DFT results

PBE gives HfTiBN (R3m) (+1% biaxial strain in the (0001) plane) a cell volume per atom of 11.8 Å³ per atom. GFN1-xTB (tight binding) predicts that In3P2As (P3m1, #156) has a cell volume per atom of 27.0 Å³ per atom. LDA predicts that KLiBi2O6 (R32, #155) has a cell volume per atom of 13.6 Å³ per atom. PBE+U gives Na2Mn3PdO6 (P-1, #2) a cell volume per atom of 15.4 Å³ per atom. PBEsol predicts that Ag3Cu2NiSn2 (Pm) (+4.5% biaxial strain in the (001) plane) has a cell volume per atom of 16.6 Å³ per atom. MACE-MPA-0 (machine-learned potential) predicts that cubic RbCaCl3 has a cell volume per atom of 32.0 Å³ per atom. PBEsol predicts that NaLaHf2O6 (I-42m, #121) has a cell volume per atom of 13.2 Å³ per atom. r2SCAN gives Ti3VSi8 (Amm2, #38) a cell volume per atom of 13.8 Å³ per atom. PBE predicts that ZrPbH3 (Cmcm) has a cell volume per atom of 13.1 Å³ per atom. Experiment gives Pd (Fm-3m) a volume of 14.71 Å³/atom (diffraction). WC predicts that Pd has a cell volume per atom of 14.6 Å³ per atom. PBE predicts that Sn4P3 (R-3m, #166) (+0.75% uniaxial strain parallel to [11-20]) has a cell volume per atom of 24.0 Å³ per atom. Measurements on LiTaO3 (R3c) find a volume of 10.56 Å³/atom (diffraction). r2SCAN+rVV10 predicts that LiNbO3-type LiTaO3 has a cell volume per atom of 10.4 Å³ per atom. PBE gives YGa2BN4 (Pm, #6) a cell volume per atom of 11.5 Å³ per atom. PBE gives VRuNiSi (I-4m2, #119) (under 16 GPa pressure) a cell volume per atom of 11.8 Å³ per atom. When LaZn5 (P6/mmm) is measured, the volume is 18.36 Å³/atom (296 K, diffraction). MACE-MPA-0 (machine-learned potential) predicts that LaZn5 (P6/mmm, #191) has a cell volume per atom of 18.3 Å³ per atom. As measured, unstrained ThAl2 (P6/mmm) has a volume of 23.13 Å³/atom (diffraction). r2SCAN+rVV10 predicts that AlB2-type ThAl2 (+2.4% uniaxial strain parallel to [0001]) has a cell volume per atom of 23.6 Å³ per atom. r2SCAN gives TiGeO4 (P-421m, #113) (ε_biax = -1.5% in the (001) plane) a cell volume per atom of 9.7 Å³ per atom. PBEsol gives Ti3Nb2Cr3N8 (Pm, #6) a cell volume per atom of 9.3 Å³ per atom. PBE predicts that In4AlP5 (R3m, #160) has a cell volume per atom of 25.2 Å³ per atom. PBEsol gives TiNbVN3 (Imm2) a cell volume per atom of 9.5 Å³ per atom. PBEsol gives TaRuIrCo (Pmmm) a cell volume per atom of 13.6 Å³ per atom. Measurements on InN (P63mc) find a volume of 15.39 Å³/atom (diffraction). PBE predicts that rocksalt InN (Fm-3m, #225) has a cell volume per atom of 13.1 Å³ per atom. MACE-MPA-0 (machine-learned potential) predicts that MnGa4 (Im-3m, #229) (ε_biax = +1.2% in the (001) plane) has a cell volume per atom of 18.2 Å³ per atom. SCAN gives L11 PtCu (R-3m) a cell volume per atom of 13.3 Å³ per atom. In the lab, TiSi2 (Fddd) shows a volume of 14.14 Å³/atom (diffraction). PBE gives C54 TiSi2 (Fddd) a cell volume per atom of 14.1 Å³ per atom. SevenNet-l3i5 (machine-learned potential) gives InHgO (P4/mmm, #123) (remark: doubtful: it relaxed to a cell whose proportions differ from the given one's by over 8%) a cell volume per atom of 18.9 Å³ per atom. SevenNet-l3i5 (machine-learned potential) gives Al4HfZrC5 (R3m, #160) (ε_biax = -3% in the (11-20) plane) a cell volume per atom of 11.5 Å³ per atom. r2SCAN predicts that Pb5C4Ge (P3m1, #156) (under 2 GPa pressure) has a cell volume per atom of 20.5 Å³ per atom. PBE gives Ge5Si (P3m1, #156) a cell volume per atom of 23.4 Å³ per atom. PBEsol predicts that stannite-type Cu2ZnGeS4 has a cell volume per atom of 18.1 Å³ per atom. PET-MAD-S 1.6+D3(BJ) (machine-learned potential) gives Na2TaSbO6 (Fm-3m, #225) (under 12 GPa pressure) a cell volume per atom of 11.4 Å³ per atom. LDA gives RbPF6 (R-3, #148) a cell volume per atom of 12.9 Å³ per atom.